{"formula": "W6C5", "sg": "C2/m, no. 12", "case": "(110) face, 8.7 Å thick film", "xc": "r2SCAN+rVV10", "work function φ [eV]": 4.43}
{"formula": "SnIn2Ag7Au2", "sg": "Amm2, no. 38", "xc": "DFT (r2SCAN)", "remark": "doubtful: it includes the strain energy of another functional's geometry", "heat of formation [eV atom⁻¹]": 0.04}
{"formula": "Ir2Sr", "sg": "I41/amd, no. 141", "case": "ε_biaxial = -1%, strain plane (001)", "xc": "WC", "density of states N(E) averaged over approximately EF ± 0.4 eV [states/eV per atom]": 0.952}
{"formula": "ilmenite TiCoO3", "xc": "DFT (r2SCAN)", "largest single-site spin moment (m_max) [Bohr magnetons]": 2.530, "observed": "ordered moment = 3.08 μB (for Co, at 1.5 K, by neutron diffraction, on a powder)"}